When orthorhombic K$_{2}$SiN$_{2}$ [Ibam] is calculated with DFT-r2SCAN, the calculated E$_{g}$ is 2.56 eV.

As measured, Sr2Sb2O2S3 (P21/c) has a band gap of 2.44 eV (powder, diffuse reflectance). When monoclinic Sr$_{2}$Sb$_{2}$O$_{2}$S$_{3}$ [C2] is calculated with DFT-HSE06, the calculated E$_{g}$ is 2.13 eV.

We ran DFT-HSE06 on trigonal ordered ZrI$_{0.5}$Br$_{1.5}$ [P3m1] and found that its calculated E$_{g}$ is 0.60 eV.

When Na2Mn3Cl8 [R-3m] is calculated with DFT-PBE, the calculated E$_{g}$ is 2.30 eV.

We ran DFT-HSE06 on tetragonal Ba$_{4}$RbSb$_{3}$O [I4/mcm] and found that its calculated E$_{g}$ is 1.55 eV.

We ran DFT-r2SCAN on monoclinic IrSrO$_{4}$ [P2/c] and found that its calculated E$_{g}$ is 0.93 eV.

When monoclinic KPO$_{3}$ [P2$_{1}$/c] is calculated with DFT-HSE06, the calculated E$_{g}$ is 7.30 eV.

When RbTaF6 [Fm-3m] is calculated with DFT-HSE06, the calculated E$_{g}$ is 8.79 eV.

When rhombohedral PaCsF$_{6}$ [R$\bar{3}$] is calculated with DFT-HSE06, the calculated E$_{g}$ is 6.73 eV.

As measured, GaSe (phase not stated) has a band gap of 2.01 eV. We ran HSE06+D3 on monoclinic GaSe [C2/m] and found that its calculated E$_{g}$ is 2.46 eV.

When monoclinic FeNaSe$_{2}$ [C2/c] is calculated with DFT-r2SCAN, the calculated E$_{g}$ is 1.14 eV.

We ran r2SCAN+U on triclinic MnPrGeO$_{5}$ [P$\bar{1}$] (remark: 4f levels left out) and found that its calculated E$_{g}$ is 1.51 eV.

We ran DFT-HSE06 on hexagonal BiAgK$_{2}$ [P6$_{3}$/mmc] and found that its calculated E$_{g}$ is 0.00 eV.

We ran r2SCAN+rVV10 on orthorhombic AgRbO$_{2}$ [Pmmm] and found that its calculated E$_{g}$ is 1.04 eV.

We ran DFT-HSE06 on monoclinic Al$_{2}$CuLiSe$_{4}$ [Pc] and found that its calculated E$_{g}$ is 3.10 eV.

We ran rVV10 on tetragonal BeTe$_{2}$ [P$\bar{4}$2$_{1}$m] and found that its calculated E$_{g}$ is 0.55 eV.

We ran r2SCAN+rVV10 on AgPbI3 [C2/m] and found that its calculated E$_{g}$ is 2.73 eV.

When CdZnB2O5 [Pc] is calculated with DFT-HSE06, the calculated E$_{g}$ is 4.18 eV.

When Li4CuO2F3 [C2/m] is calculated with r2SCAN+rVV10, the calculated E$_{g}$ is 1.08 eV.

When monoclinic Mo$_{2}$Nb$_{2}$O$_{11}$ [C2] is calculated with DFT-HSE06, the calculated E$_{g}$ is 3.57 eV.

When cubic K2LiAlF6 [Fm-3m] is calculated with DD-r2SCANH, the calculated E$_{g}$ is 14.10 eV.

We ran DFT-HSE06 on orthorhombic ordered Cd$_{0.5}$Zn$_{0.5}$S [Pna2$_{1}$] and found that its calculated E$_{g}$ is 2.73 eV.

We ran DFT-r2SCAN on tetragonal HgNa$_{2}$O$_{2}$ [I4/mmm] and found that its calculated E$_{g}$ is 2.07 eV.

We ran DD-RSH-CAM with spin-orbit coupling on orthorhombic W$_{6}$TlBr$_{9}$Cl$_{4}$ [Imm2] and found that its calculated E$_{g}$ is 3.53 eV.